When Mg (P63/mmc) is measured, the volume is 23.24 Å³/atom (diffraction). When hcp elemental magnesium is calculated with r2SCAN, the average volume per atom is 22.5 Å^3/atom.
When Lu₂VAsS₈ (No. 119) is calculated with SevenNet-0 (machine-learned potential), the average volume per atom is 24.0 Å^3/atom.
When HgZnS2 (R3m) is calculated with PET-OMat-S (machine-learned potential), the average volume per atom is 23.4 Å^3/atom.
As measured, MgO (Fm-3m) has a volume of 9.34 Å³/atom (diffraction). We ran PBEsol on magnesium monoxide and found that its average volume per atom is 9.4 Å^3/atom.
When ordered Sb₂Se₁.₅Te₁.₅ (No. 12) is calculated with PBEsol, the average volume per atom is 28.9 Å^3/atom.
Experiment gives ZrGa2 (Cmmm) a volume of 17.69 Å³/atom (diffraction). When ZrGa₂ (No. 65) is calculated with MACE-MPA-0 (machine-learned potential), the average volume per atom is 18.0 Å^3/atom.
We ran PBE on perovskite caesium cadmium fluoride and found that its average volume per atom is 19.0 Å^3/atom.
When CuInS2 (I-42d) is measured, the volume is 21.20 Å³/atom (diffraction). We ran PET-MAD-S 1.6+D3(BJ) (machine-learned potential) on roquesite (copper indium disulfide) and found that its average volume per atom is 20.9 Å^3/atom.
We ran PET-OMAD-S (machine-learned potential) on InAlPAs (No. 8) and found that its average volume per atom is 24.1 Å^3/atom.
When Na2SeO4 (Fddd) is measured, the volume is 13.94 Å³/atom (diffraction). We ran PBE on disodium selenate (No. 70) and found that its average volume per atom is 14.6 Å^3/atom.
When MnSnO3 (R-3) is measured, the volume is 12.02 Å³/atom (diffraction). We ran SevenNet-l3i5 (machine-learned potential) on manganese metastannate (No. 155) (remark: not the ground state) and found that its average volume per atom is 12.5 Å^3/atom.
When ordered In₀.₇₅Ga₀.₂₅Te (No. 97) is calculated with LDA, the average volume per atom is 29.2 Å^3/atom.
When NiWO4 (P2/c) is measured, the volume is 10.65 Å³/atom (diffraction). We ran MACE-MPA-0 (machine-learned potential) on nickel tungsten oxide (No. 13) and found that its average volume per atom is 11.3 Å^3/atom.
When AuSn (P63/mmc) is measured, the volume is 22.35 Å³/atom (diffraction). We ran PET-OMAD-S (machine-learned potential) on yuanjiangite (AuSn) and found that its average volume per atom is 22.5 Å^3/atom.
We ran PET-MAD-S 1.6 (machine-learned potential) on Al₅InP₂As₃Sb (No. 8) and found that its average volume per atom is 23.9 Å^3/atom.
We ran PBEsol on ZrTiO4 (Pmma) and found that its average volume per atom is 12.7 Å^3/atom.
In experiments on InP (F-43m), the volume is 25.27 Å³/atom (diffraction). When wurtzite InP (P63mc) is calculated with PET-OMAD-S (machine-learned potential), the average volume per atom is 25.4 Å^3/atom.
We ran MACE-MPA-0 (machine-learned potential) on Pb₄SnSe₃Te₂ (No. 160) and found that its average volume per atom is 31.7 Å^3/atom.
When 2H Cu₃Al martensite is calculated with EAM (force field) (remark: doubtful: it relaxed to a cell whose proportions differ from the given one's by over 8%), the average volume per atom is 13.2 Å^3/atom.
In the lab, YAgMg (P-62m) shows a volume of 23.37 Å³/atom (diffraction). When YAgMg (No. 189) is calculated with SevenNet-l3i5 (machine-learned potential) (remark: doubtful: it relaxed to a cell whose proportions differ from the given one's by over 8%), the average volume per atom is 23.9 Å^3/atom.
We ran r2SCAN on Nb₆SiC₂N₃ (No. 38) and found that its average volume per atom is 12.1 Å^3/atom.
We ran PBE+D3(BJ) on ordered W₀.₅Mo₀.₅S₂ (No. 6) and found that its average volume per atom is 17.3 Å^3/atom.
When ordered InP₀.₂₅As₀.₇₅ (No. 8) is calculated with PET-MAD-S 1.6 (machine-learned potential), the average volume per atom is 27.7 Å^3/atom.
Experiment gives AlCu (C2/m) a volume of 14.03 Å³/atom (diffraction). We ran MACE-MPA-0 (machine-learned potential) on AlCu (No. 166) and found that its average volume per atom is 13.7 Å^3/atom.